Simulation summary

When barium iron niobium oxide (Ba2FeNbO6) (P4/mmm) (started as P4/mmm) is calculated with MACE-MPA-0 (machine-learned potential) (remark: without LO-TO splitting), the highest optical phonon frequency at Γ is 637 cm^-1.

We ran PBEsol on calcium scandium manganese germanide (CaScMn2Ge2) (P-3m1) (spins parallel) and found that its DOS within ~0.4 eV of EF is 0.859 states/eV per atom, its spin polarization around the Fermi energy is -49.25 % and its largest atomic spin magnetic moment is 2.972 μ_B.

When NbRuMo4 (Cmmm) is calculated with SevenNet-0 (machine-learned potential) (remark: without LO-TO splitting), the highest optical phonon frequency at Γ is 210 cm^-1.

We ran vdW-DF-C09 on Pb2SnZnTe4 (P4/mmm) (at 4 GPa) and found that its DOS within ~0.2 eV of EF is 0.194 states/eV per atom.

When tin lead silicide (Sn5Pb4Si3) (P3m1) (at 1 GPa) is calculated with PBEsol, the atomic volume is 31.9 A^3/atom.

We ran rSCAN on K2Ca2SbBi (P4mm) (remark: doubtful: it includes the strain energy of another functional's geometry) and found that its ΔEf is -0.91 eV/atom.

When strontium lead telluride (SrPb5Te6) (C2/m) is calculated with PBEsol, the reciprocal of the direction-averaged inverse hole effective mass is 0.193 m₀.

When In2GaPAs2 (Imm2) is calculated with MACE-MPA-0 (machine-learned potential) (remark: without LO-TO splitting), the highest optical phonon frequency at Γ is 309 cm^-1.

When intermetallic Au3In4 (C2/m) is calculated with TM, the DOS within ~0.2 eV of EF is 0.352 states/eV per atom.

When TaCoNiPt (F-43m) is calculated with r²SCAN, the DOS within ~0.2 eV of EF is 0.589 states/eV per atom and the avg. Fermi velocity vF is 3.161 10⁵ m/s.

When R-Nb2O5 (+1.2% uniaxial strain along [001]) is calculated with LDA, the atomic volume is 14.1 A^3/atom. When unstrained Nb2O5 (C2/m) is measured, the volume is 14.64 Å³/atom (diffraction).

When CaTiP2O8 (C2/m) is calculated with sX-LDA, the theoretical band gap is 4.18 eV.

When magnesium tin zinc telluride (MgSn2ZnTe4) (Pmm2) is calculated with AM05, the atomic volume is 35.2 A^3/atom.

We ran r²SCAN on CdI2-type SiS2 (P-3m1) (+6.75% shear strain between [0001] and [11-20]) and found that its electron effective mass is 0.38 m₀.

When intermetallic TiNb3Pd12 (P-3m1) is calculated with r²SCAN, the ρ is 10.96 g/cc, the average nearest-neighbour interatomic distance is 2.757 Å, the lattice constant a is 5.523 Å, the c-axis length is 9.198 Å and the mean Nb-site bond distance (CN = 12) is 2.781 Å.

When Cs2GeCl3Br (I4mm) is calculated with HSE06, the theoretical band gap is 2.36 eV.